When NiCu4 in R-3m, no. 166 is calculated with DFT-PBEsol, the formation enthalpy is 0.00 eV/atom.
When a nanosheet of PbSnSe2 is calculated with DFT-PBEsol, the calculated E_gap is 0.88 eV.
We ran DFT-PBEsol on Sb on the Te site (Sb_Te) in PdPtSTe in Pmm2, no. 25 (12.5% Sb doping) and found that its density of states within about 0.4 eV of the Fermi energy is 0.250 states/eV per atom.
We ran PW91 on a neutral Se vacancy (V_Se) (site 2 of 3) in a sheet of ZrSSe (24-atom cell, μi = μi(pure element)) (remark: doubtful: it includes the strain energy of another functional's geometry) and found that its defect formation energy is 2.70 eV.
When the (010) surface of WVO4 in Cmmm (10.3 Å film) is calculated with DFT-PBE, the ⟨dNN⟩ is 1.943 angstrom, the extent of the slab's atomic coordinates along the surface normal is 9.667 angstrom and the shortest nearest-neighbor distance is 1.865 angstrom.
We ran DFT (LDA) on P on the O site (P_O) in a sheet of SnO2 (12.5% P doping) and found that its cell spin magnetic moment is 1 μ_B and its largest on-site spin moment is 0.249 μ_B.
When Sn6Ge3PbSi2 in C2, no. 5 is calculated with PET-OMAD-S (machine-learned potential), the V/N is 29.3 A^3/atom.
We ran DFT-PBEsol on the (0001) surface of C40 TaSi2 in P6422 (6.6 Å film) and found that its γ_surf is 2.59 J/m2.
We ran PBEsol+U on the (0001) surface of CoTiO3 in R-3 (4.7 Å film) and found that its magnetic moment per atom is 0.60 μB per atom.
We ran DFT-PBE on a (0001) slab of TaGe2 in P6222, no. 180 (9.1 Å thick layer) and found that its density of states within about 0.2 eV of the Fermi energy is 0.818 states/eV per atom.
When a nanosheet of kawazulite (Bi2Te2Se) (3 ML) is calculated with PBE+D3(BJ), the VBM depth below vacuum is 5.02 eV.
We ran DFT-PBEsol on a (111) slab of purple plague (Al2Au) in Fm-3m, no. 225 (10.4 Å thick layer) (remark: doubtful) and found that its density of states within about 0.2 eV of the Fermi energy is 0.490 states/eV per atom.
We ran DFT-PBEsol on a (010) thin film of PtNiSi2 (around 11 Å in thickness, indices relative to the ordered structure's axes, outermost Si exchanged for Ge) and found that its density of states within about 0.2 eV of the Fermi energy is 0.389 states/eV per atom.
We ran DFT-PBEsol on a (11-20) slab of Si2CGe in R3m, no. 160 (6.9 Å thick layer) (remark: doubtful: it includes the strain energy of another functional's geometry) and found that its γ_surf is 0.78 J/m2.
We ran DFT-PBE on Mn on the Ti site (Mn_Ti) in ZrTi2N3 in P-3m1, no. 164 (substituted fraction x = 1/8) and found that its unit-cell edge length a is 3.104 angstrom, its c lattice constant is 7.556 angstrom, its mean distance between the dopant and its 6 nearest neighbours is 2.204 angstrom and its lattice volume change on a per-atom basis is 0.531 %.
We ran DFT-PBE on Ta on the Nb site (Ta_Nb) in NbP in I41md, no. 109 (substituted fraction x = 1/18) and found that its substitutional energy is 0.15 eV.
When a (100) slab of MgHg2Te3 in I-4m2, no. 119 (6.9 Å thick layer) is calculated with DFT (r2SCAN), the conduction band minimum below the vacuum level is 3.98 eV.
When a (10-10) slab of MoP in P63/mmc, no. 194 (11.1 Å thick layer) is calculated with DFT (LDA), the calculated E_gap is 0.00 eV. Experimentally, bulk MoP (P-6m2) has a band gap of 0 eV (a metal, no gap).
We ran DFT (r2SCAN) on a (110) slab of half-Heusler ScAuSn in F-43m, no. 216 (6.9 Å thick layer) and found that its γ_surf is 1.44 J/m2.
We ran hybrid DFT (HSE06) on Ti on the Pt site (Ti_Pt) (next to 6 Se) in PtSSe in P3m1, no. 156 (substituted fraction x = 1/8) and found that its calculated largest energy gap near the Fermi level is 0.612 eV and its calculated HOMO-LUMO gap is 0.612 eV.
We ran DFT-PBE on a neutral Pd vacancy in PdNi2 in P-3m1 (27-atom cell, Pd-rich) and found that its defect formation energy is 1.18 eV.
We ran DFT-PBEsol on Sb on the Ge site (Sb_Ge) (site 1 of 2) in ordered Ge1.5Si1.5N4 in C2, no. 5 (substituted fraction x = 1/6) (remark: doubtful) and found that its cell spin magnetic moment is 0.110 μ_B and its largest on-site spin moment is 0.018 μ_B.
We ran PBE+D3(BJ) on Y substituting for Ta (next to 3 S and 3 Se) in TaWS2Se2 in P3m1 (1 in 6) and found that its density of states within about 0.4 eV of the Fermi energy is 0.300 states/eV per atom.
When a neutral Si vacancy (V_Si) (site 2 of 2) in ordered Ge0.25Si0.75O2 in Cmmm, no. 65 (simulation box of 24 atoms) is calculated with DFT-PBEsol (remark: doubtful: the moment doesn't fit the electron count, so bands are partly filled on this k-mesh), the calculated largest energy gap near the Fermi level is 3.945 eV and the calculated HOMO-LUMO gap is 0.000 eV.
We ran DFT-PBE on a (100) slab of TaWO4 in Cmmm, no. 65 (7.0 Å thick layer) (remark: doubtful) and found that its density of states within about 0.2 eV of the Fermi energy is 0.648 states/eV per atom.
We ran DFT-PBEsol on the (010) surface of TaNb2N3 in Amm2 (4.4 Å film) and found that its calculated E_gap is 0.00 eV.
When a (11-20) slab of O3-type NaCrS2 (7.1 Å thick layer) is calculated with HSEsol, the VBM depth below vacuum is 5.28 eV.
We ran PBE+D2 on 3R-MoTe2 in R3m, no. 160 and found that its formation enthalpy is -0.23 eV/atom. When MoTe2 (P21/m) is measured, the formation enthalpy is -84 kJ/mol (powder, 298.15 K, quoted from O'Hare and Hope).
When ordered Sb2Se1.5Te1.5 in P-1, no. 2 is calculated with DFT-PBEsol, the formation enthalpy is -0.18 eV/atom.
We ran DFT-PBEsol on Al on the Ga site (Al_Ga) in InCuGa2O4 in P-6m2, no. 187 (substituted fraction x = 1/8) and found that its unit-cell edge length a is 2.972 angstrom, its c lattice constant is 12.23 angstrom, its mean distance between the dopant and its 6 nearest neighbours is 1.938 angstrom and its lattice volume change on a per-atom basis is -1.014 %.
When a (100) slab of D022 NbPd3 in I4/mmm, no. 139 (3.9 Å thick layer) is calculated with DFT-PBE (remark: doubtful: it includes the strain energy of another functional's geometry), the γ_surf is 1.95 J/m2.
We ran PBE+D3(BJ) on GaAlSiO5 in Pc (remark: doubtful: it includes the strain energy of another functional's geometry) and found that its formation enthalpy is -2.61 eV/atom.